r²SCAN predicts that rhombohedral KIO3 (#160) has a hydrostatic piezoelectric strain constant of 47.8 pC/N, a minimum principal piezoelectric strain coefficient for a field along the polar axis of -7.7 pC/N, a largest shear component of the piezoelectric tensor d_ij of 59.7 pC/N and a max. thickness-shear k² of 36.2 %.
HSE06 predicts that NaGeN (#186) has a total magnetic moment per atom of 0.00 μB/atom.
HSE06 predicts that GeSiAs2 (#194) has a calculated VBM–CBM gap of 0.59 eV.
r2SCAN+rVV10 gives Ag2Se (#63) an atomic volume of 20.4 Å³ per atom. When Ag2Se (P212121) is measured, the volume is 19.86 Å³/atom (290 K, diffraction).